First-principles data

Task: estimate the r2SCAN+rVV10 result for AsSe2 (space group C2).
Answer: ω_max 282 cm^-1, phonon band center 141 cm^-1, Debye temperature from the mean phonon frequency 271 K, maximum phonon gap 51 cm^-1, zero-point vibrational energy 26.2 meV atom⁻¹ and specific heat c_v at 298 K 0.306 J g⁻¹ K⁻¹

Q: What does r2SCAN give for IrBiS (space group P213)?
A: The ω_max is 330 cm^-1, the phonon band center is 185 cm^-1, the Debye temperature from the mean phonon frequency is 355 K, the maximum phonon gap is 92 cm^-1, the zero-point vibrational energy is 34.4 meV atom⁻¹ and the specific heat c_v at 298 K is 0.160 J g⁻¹ K⁻¹.

Q: What does r2SCAN give for Pd3CrO6 (space group Cmmm) (remark: has imaginary modes; may be too low, without LO-TO splitting)?
A: The ω_max is 731 cm^-1.

Q: What does r2SCAN+U give for K2PbNiN6O12 (space group Fm-3)?
A: The ω_max is 1398 cm^-1, the phonon band center is 457 cm^-1, the Debye temperature from the mean phonon frequency is 876 K, the maximum phonon gap is 488 cm^-1, the zero-point vibrational energy is 84.9 meV atom⁻¹ and the specific heat c_v at 298 K is 0.626 J g⁻¹ K⁻¹.

Q: What does r2SCAN+rVV10 give for Pr2Br5 (space group P21/m)?
A: The ω_max is 198 cm^-1, the frequency of the uppermost LO branch as q → 0 is 188 cm^-1, the phonon band center is 111 cm^-1, the Debye temperature from the mean phonon frequency is 214 K, the maximum phonon gap is 0 cm^-1 and the zero-point vibrational energy is 20.7 meV atom⁻¹.

Q: What does r2SCAN give for monoclinic HfO2 (space group P21/c)?
A: The ω_max is 803 cm^-1, the frequency of the uppermost LO branch as q → 0 is 803 cm^-1, the phonon band center is 369 cm^-1, the Debye temperature from the mean phonon frequency is 707 K, the maximum phonon gap is 0 cm^-1 and the zero-point vibrational energy is 68.5 meV atom⁻¹.
When it is measured, the Debye temperature is 484 K (polycrystal, from elastic constants, from sonic-resonance elastic moduli).

Task: estimate the r2SCAN result for TaScMg2O6 (space group R3).
Answer: ω_max 803 cm^-1, frequency of the uppermost LO branch as q → 0 799 cm^-1, phonon band center 383 cm^-1, Debye temperature from the mean phonon frequency 735 K, maximum phonon gap 92 cm^-1 and zero-point vibrational energy 71.3 meV atom⁻¹

Task: estimate the r2SCAN result for GaCuGeS4 (space group I-4).
Answer: ω_max 407 cm^-1, frequency of the uppermost LO branch as q → 0 407 cm^-1, phonon band center 225 cm^-1, Debye temperature from the mean phonon frequency 432 K, maximum phonon gap 46 cm^-1 and zero-point vibrational energy 41.9 meV atom⁻¹

Task: estimate the r2SCAN+U result for V3CoO8 (space group P1).
Answer: ω_max 1012 cm^-1 and frequency of the uppermost LO branch as q → 0 993 cm^-1

Q: What does r2SCAN give for SnPdS (space group Pca21) (remark: may be too low, without LO-TO splitting)?
A: The ω_max is 321 cm^-1.

Q: What does r2SCAN give for Cu11V6O26 (space group P-1)?
A: The ω_max is 990 cm^-1, the frequency of the uppermost LO branch as q → 0 is 990 cm^-1, the phonon band center is 369 cm^-1, the Debye temperature from the mean phonon frequency is 707 K, the maximum phonon gap is 57 cm^-1 and the zero-point vibrational energy is 68.6 meV atom⁻¹.

Q: What does r2SCAN give for Ti3B2 (space group P4/mbm)?
A: The ω_max is 733 cm^-1, the phonon band center is 346 cm^-1, the Debye temperature from the mean phonon frequency is 663 K, the maximum phonon gap is 180 cm^-1, the zero-point vibrational energy is 64.3 meV atom⁻¹ and the specific heat c_v at 298 K is 0.593 J g⁻¹ K⁻¹.

Task: estimate the r2SCAN+rVV10 result for Tl3PS4 (space group Pnma).
Answer: ω_max 552 cm^-1, frequency of the uppermost LO branch as q → 0 552 cm^-1, phonon band center 175 cm^-1, Debye temperature from the mean phonon frequency 335 K, maximum phonon gap 137 cm^-1 and zero-point vibrational energy 32.5 meV atom⁻¹

Task: estimate the r2SCAN+rVV10 result for AgP15 (space group P-1).
Answer: ω_max 475 cm^-1, phonon band center 282 cm^-1, Debye temperature from the mean phonon frequency 542 K, maximum phonon gap 27 cm^-1, zero-point vibrational energy 52.5 meV atom⁻¹ and specific heat c_v at 298 K 0.584 J g⁻¹ K⁻¹

Task: estimate the r2SCAN result for Zr3HfC4 (space group Pm-3m).
Answer: ω_max 684 cm^-1, phonon band center 370 cm^-1, Debye temperature from the mean phonon frequency 710 K, maximum phonon gap 69 cm^-1, zero-point vibrational energy 68.8 meV atom⁻¹ and specific heat c_v at 298 K 0.301 J g⁻¹ K⁻¹

Task: estimate the r2SCAN result for Sr3Al2WO9 (space group P-3m1).
Answer: ω_max 861 cm^-1, phonon band center 365 cm^-1, Debye temperature from the mean phonon frequency 700 K, maximum phonon gap 95 cm^-1, zero-point vibrational energy 67.9 meV atom⁻¹ and specific heat c_v at 298 K 0.440 J g⁻¹ K⁻¹